Simulation summary

We ran DFT (r2SCAN) on MnP-type nickel germanide ((010) biaxial strain, ε_∥ = -3%, ε_⊥ = 0) and found that its density of states within about 0.2 eV of the Fermi energy is 0.262 states/eV per atom.
When a sheet of ordered W0.5Mo0.5TeS (both in-plane lattice constants changed by +1.2%) is calculated with DFT-PBE, the density of states within about 0.2 eV of the Fermi energy is 0.335 states/eV per atom, the energy difference ΔE with respect to the unstrained lattice is 3.841 meV/atom and the average in-plane stress (tensile positive) is 1.446 N/m.
When HgGe4S5 (I4/mmm, No. 139) is calculated with DFT (r2SCAN), the density of states within about 0.2 eV of the Fermi energy is 0.136 states/eV per atom.
We ran DFT-PBEsol on rocksalt zirconium carbide and found that its density of states within about 0.2 eV of the Fermi energy is 0.154 states/eV per atom, its mean magnitude of the group velocity on the Fermi surface is 5.583 10⁵ m/s, its Drude plasma energy ħω_p averaged over directions is 3.207 eV and its orientation-averaged ρλ product is 30.59 10⁻¹⁶ Ω m².
When VMoS2Se2 (P-6m2, No. 187) (-1.5% (0001) biaxial strain) is calculated with PBE+D3(BJ), the density of states within about 0.2 eV of the Fermi energy is 0.456 states/eV per atom, the spin polarization around the Fermi energy is -34.29 %, the largest atomic spin magnetic moment is 0.610 Bohr magnetons, the energy difference ΔE with respect to the unstrained lattice is 6.152 meV/atom and the average in-plane normal stress (+ tensile, − compressive) is -3.506 GPa.
We ran DFT (r2SCAN) on CoPt2NiSi4 (Pm) (+6.75% shear strain between [001] and [010]) and found that its density of states within about 0.2 eV of the Fermi energy is 0.248 states/eV per atom.
We ran DFT (LDA) on L12 FePd3 and found that its density of states within about 0.2 eV of the Fermi energy is 0.996 states/eV per atom, its mean magnitude of the group velocity on the Fermi surface is 2.605 10⁵ m/s, its spin polarization around the Fermi energy is -50.19 % and its largest atomic spin magnetic moment is 3.067 Bohr magnetons. Measurements on FePd3 (Pm-3m) find an ordered moment of 2.7 μB (Cu3Au type, for Fe).
We ran DFT-PBEsol on RuTiHfN3 (P3m1, No. 156) and found that its density of states within about 0.2 eV of the Fermi energy is 0.431 states/eV per atom.
We ran revPBE on RuB4 (ruthenium tetraboride) (Pnnm, No. 58) (6 GPa) and found that its density of states within about 0.2 eV of the Fermi energy is 0.242 states/eV per atom.
We ran revPBE+D3(BJ) on Cu2SSe (P3m1) and found that its density of states within about 0.2 eV of the Fermi energy is 0.813 states/eV per atom and its mean magnitude of the group velocity on the Fermi surface is 4.074 10⁵ m/s.
We ran r2SCAN+rVV10 on H2CoO2 (P-3m1, No. 164) (-1.6% (0001) biaxial strain) (remark: doubtful: the average over energy may be far from the value at the Fermi level itself, and can even change the other way) and found that its density of states within about 0.2 eV of the Fermi energy is 0.961 states/eV per atom.
When GaC2N (Pmm2, No. 25) is calculated with DFT-PBEsol, the density of states within about 0.2 eV of the Fermi energy is 0.078 states/eV per atom.
When GaS (gallium(II) sulfide) (P6_3/mmc, No. 194) is calculated with r2SCAN+D3(BJ)-ATM, the density of states within about 0.2 eV of the Fermi energy is 0.268 states/eV per atom, the mean magnitude of the group velocity on the Fermi surface is 8.722 10⁵ m/s, the G_VRH is 48.54 GPa, the VRH-averaged elastic modulus E is 119.9 GPa and the relative total energy (R-3m phase taken as zero) is 373.2 meV/atom.
When fcc copper is calculated with DFT-PBE, the density of states within about 0.2 eV of the Fermi energy is 0.305 states/eV per atom, the mean magnitude of the group velocity on the Fermi surface is 10.88 10⁵ m/s, the G_VRH is 49.73 GPa, the VRH-averaged elastic modulus E is 133.3 GPa, the elastic stiffness c11 is 173.2 GPa and the elastic stiffness c12 is 121.9 GPa. In experiments on it, the shear modulus is 46 GPa (298 K, annealed), the Young's modulus is 117 GPa (bulk material), the C11 is 170 GPa (single crystal, 300 K, ultrasonic pulse-echo) and the C12 is 121.4 GPa (A1, single crystal, 298 K, adiabatic).
When TiScLa2O6 (P4/mmm, No. 123) is calculated with DFT-PBEsol, the density of states within about 0.2 eV of the Fermi energy is 0.396 states/eV per atom.
When NiRu (R-3m, No. 166) (-0.75% (0001) biaxial strain) is calculated with DFT-PBE, the density of states within about 0.2 eV of the Fermi energy is 1.359 states/eV per atom, the mean magnitude of the group velocity on the Fermi surface is 3.598 10⁵ m/s, the energy difference ΔE with respect to the unstrained lattice is 2.667 meV/atom and the average in-plane normal stress (+ tensile, − compressive) is -4.355 GPa.